{"compound": "GaAsO4", "space_group": "P21/c", "method": "DFT (r2SCAN)", "bulk modulus [GPa]": 222}
{"compound": "Cs3Al3OSe4S", "space_group": "P21/c", "method": "DFT (r2SCAN)", "ρ_calc [g/cm³]": 3.67, "decomposition energy ΔE_d (compound minus competing phases) [meV atom⁻¹]": 85, "atomization energy per atom [eV per atom]": 4.00}
{"compound": "CuZrHf(001) surface", "space_group": "P4/nmm", "method": "DFT (r2SCAN)", "specific surface energy [J/m^2]": 2.30}
{"compound": "CdHgMg2Bi2Na6O12", "space_group": "P2", "system": "temperature: 300", "method": "Boltzmann equation in r2SCAN", "avg. lattice thermal conductivity (LTC) at room temperature with the r2SCAN meta-GGA [W m-1 K-1]": 2.49, "smallest eigenvalue of the κ_L tensor at room temperature (r2SCAN-BTE) [W m-1 K-1]": 2.00, "lattice thermal conductivity anisotropy ratio κ_max/κ_min at room temperature (BTE, r2SCAN)": 1.39, "mean relative phonon linewidth at room temperature (r2SCAN) [%]": 3.0, "relative coherence contribution to the lattice thermal conductivity at room temperature (BTE, r2SCAN) [%]": 15.53}
{"compound": "CsRbCdSiSe4", "space_group": "Pca21", "method": "r2SCAN+rVV10", "ρ_calc [g/cm³]": 4.46, "decomposition energy ΔE_d (compound minus competing phases) [meV atom⁻¹]": 27, "atomization energy per atom [eV per atom]": 3.35}
{"compound": "Sr4TiTa3O12", "space_group": "P4/mmm", "method": "DFT (r2SCAN)", "shear modulus [GPa]": 98, "modulus of elasticity in tension [GPa]": 251}
{"compound": "CuTe3", "space_group": "Im-3m", "method": "r2SCAN+rVV10, from the Fermi surface", "direction-averaged plasma frequency [eV]": 6.94}
{"compound": "YCu3O3", "space_group": "Im-3", "method": "r2SCAN+U", "calculated minimum direct energy gap [eV]": 1.93}
{"compound": "Mg3MoB8", "space_group": "P6/mmm", "method": "DFT (r2SCAN)", "E_f [eV per atom]": -0.26}
{"compound": "selenium(II) chloride (SeCl2)", "space_group": "P212121", "method": "HSE06+D3", "remark": "with a line 67% as strong at 363 cm⁻¹", "position of the strongest Raman peak (HSE06) [1/cm]": 73}
{"compound": "MgLi2B4H", "space_group": "R-3m", "method": "DFT (r2SCAN)", "ρ_calc [g/cm³]": 1.84, "decomposition energy ΔE_d (compound minus competing phases) [meV atom⁻¹]": 118, "atomization energy per atom [eV per atom]": 4.17, "DOS(E_F) [per eV per atom]": 0.19}
{"compound": "CuAsTe2", "space_group": "Pnma", "system": "temperature: 600, bands: hse06, carriers: holes, doping: 19", "method": "AMSET without the carriers' screening of phonons (r2SCAN's bands fitted to HSE06's, with spin-orbit coupling)", "relative contribution of polar optical phonons to hole scattering in the pure crystal at 600 K [%]": 72, "hole POP scattering rate at 600 K (undoped crystal) [per ps]": 82.2, "Seebeck coefficient calculated with AMSET at 600 K and a hole concentration of 10¹⁹ cm⁻³ [μV K⁻¹]": 433}
{"compound": "Rb2O", "space_group": "P-3m1", "observed": "Rb2O (cubic, Fm-3m): density = 4 g/cm³ (298 K)", "method": "optB86b-vdW", "ρ_calc [g/cm³]": 3.57}
{"compound": "VTiO3", "space_group": "R3c", "system": "temperature: 300", "method": "Boltzmann equation in r2SCAN", "remark": "without scattering by spins", "BTE-calculated mean phonon thermal conductivity κ_ph at room temperature using the r²SCAN functional [W m-1 K-1]": 16.26, "smallest eigenvalue of the κ_L tensor at room temperature (r2SCAN-BTE) [W m-1 K-1]": 14.86, "lattice thermal conductivity anisotropy ratio κ_max/κ_min at room temperature (BTE, r2SCAN)": 1.28}
{"compound": "InAlTe3", "space_group": "Cc", "method": "r2SCANh", "calculated E_gap [eV]": 1.97}
{"compound": "Rh9La3SiB5", "space_group": "P-6m2", "method": "DFT (r2SCAN)", "shear modulus [GPa]": 90, "modulus of elasticity in tension [GPa]": 234}
{"compound": "SnCs2H2F4", "space_group": "I4/mmm", "method": "r2SCAN+rVV10", "calculated minimum direct energy gap [eV]": 5.49}
{"compound": "TaSbO4", "space_group": "Pna21", "system": "gap: HSE06, wavelength: 193, period: 100, width: 30, height: 150", "method": "an index that was given by hand", "remark": "with an index that was given by hand", "polarization extinction ratio (PER) of the wire grid at 193 nm [dB]": 62.9, "transmission of the wire grid at 193 nm [%]": 28, "Re(ñ) of the film at 193 nm": 2.21, "extinction coefficient k of the film at 193 nm": 1.18}
{"compound": "Zr5HfN6", "space_group": "C2/m", "method": "DFT (r2SCAN)", "logarithmic average phonon frequency ω_log in r2SCAN [meV]": 28.4, "intrinsic London penetration depth [nm]": 35, "clean-limit coherence length (r2SCAN) [nm]": 53, "relative spread of the superconducting gap Δ_k across the Fermi surface in r2SCAN [%]": 42, "λ_ep⟨(ħω)²⟩ with the r²SCAN functional [meV²]": 1179}
{"compound": "Zn3BeS4", "space_group": "P63mc", "method": "DFT (r2SCAN)", "E_f [eV per atom]": -1.02}
{"compound": "Rh2CaO4", "space_group": "P4122", "observed": "Rh2CaO4 (Pnma): volume = 10.48 Å³/atom (diffraction)", "method": "DFT (r2SCAN)", "V/N [A^3/atom]": 12.2}
{"compound": "Pd5Ni3", "space_group": "P4/mmm", "method": "DFT (r2SCAN)", "bandwidth of hyperbolic dispersion [eV]": 0.00, "C*_ab": 5, "lightness in CIE L*a*b* colour space": 86, "CIELAB a*": 1, "colour coordinate b*": 4, "smallest principal value of ħω_p [eV]": 5.72}
{"compound": "CoPTe", "space_group": "P213", "method": "hybrid DFT (HSE06)", "calculated E_gap [eV]": 1.17}
{"compound": "ScCu3Se3", "space_group": "P-31m", "system": "temperature: 300", "method": "Boltzmann equation in PET-MAD, on a structure that the potential relaxed and DFT didn't", "orientationally averaged κ_ph at room temperature from the BTE with MLIP force constants [W m-1 K-1]": 1.30, "phonon thermal conductivity in the direction of highest conductivity at room temperature from Boltzmann transport calculations with an ML potential [W m-1 K-1]": 1.60, "smallest eigenvalue of κ_lat (ML potential, phonon BTE, T = 300 K) [W m-1 K-1]": 1.16, "highest-to-lowest directional ratio of lattice thermal conductivity κ_l at room temperature obtained by solving the BTE with a machine learning potential (MLP)": 1.38, "direction-averaged LTC in the isotopically pure limit at room temperature (MLP-based phonon BTE) [W m-1 K-1]": 1.31, "mean frequency-normalised phonon linewidth at room temperature from MLIP-based Boltzmann transport [%]": 7.11}
{"compound": "carbon (C)", "space_group": "Fd-3m", "system": "temperature: 300, grain: 20", "observed": "thermal conductivity = 2000 W/(m K) (diamond, 293 K)", "method": "Boltzmann equation in PET-MAD, on a structure that the potential relaxed and DFT didn't", "orientationally averaged κ_ph at room temperature from the BTE with MLIP force constants [W m-1 K-1]": 2166.20, "phonon thermal conductivity in the direction of highest conductivity at room temperature from Boltzmann transport calculations with an ML potential [W m-1 K-1]": 2166.20, "smallest eigenvalue of κ_lat (ML potential, phonon BTE, T = 300 K) [W m-1 K-1]": 2166.20, "highest-to-lowest directional ratio of lattice thermal conductivity κ_l at room temperature obtained by solving the BTE with a machine learning potential (MLP)": 1.00, "direction-averaged LTC in the isotopically pure limit at room temperature (MLP-based phonon BTE) [W m-1 K-1]": 3035.01, "mean frequency-normalised phonon linewidth at room temperature from MLIP-based Boltzmann transport [%]": 0.00}
{"compound": "In2NbS2", "space_group": "R3m", "method": "r2SCAN+rVV10", "ρ_calc [g/cm³]": 5.88, "decomposition energy ΔE_d (compound minus competing phases) [meV atom⁻¹]": -3, "atomization energy per atom [eV per atom]": 4.50, "DOS(E_F) [per eV per atom]": 0.25}
{"compound": "sulvanite-type copper vanadium telluride(111) surface", "method": "r2SCAN+rVV10", "remark": "may be polar", "specific surface energy [J/m^2]": 0.69}
{"compound": "Mg5Ca3LiP5S", "space_group": "P3m1", "method": "r2SCAN with independent particles and G0W0's gap, where absorption reaches 1 per μm", "remark": "by direct transitions alone, 0.91 eV above the indirect gap", "photon energy at α = 1 × 10⁴ cm⁻¹ [eV]": 3.49}
{"compound": "SnNaSb", "space_group": "P63mc", "method": "hybrid DFT (HSE06)", "calculated minimum direct energy gap [eV]": 0.85, "ρ_calc [g/cm³]": 4.56, "decomposition energy ΔE_d (compound minus competing phases) [meV atom⁻¹]": -4}
{"compound": "Co2KTe2", "space_group": "Cmmm", "method": "DFT (r2SCAN)", "ρ_calc [g/cm³]": 5.42, "decomposition energy ΔE_d (compound minus competing phases) [meV atom⁻¹]": 86, "atomization energy per atom [eV per atom]": 3.34}
{"compound": "SnPtSe", "space_group": "R3", "system": "gap: HSE06, wavelength: 589, thickness: 500", "method": "r2SCAN+rVV10", "calculated Kane energy parameter of the lowest vertical band-to-band transition [eV]": 0.30}
{"compound": "strontium digallide (SrGa2)", "space_group": "P6/mmm", "method": "DFT (r2SCAN)", "E_f [eV per atom]": -0.60}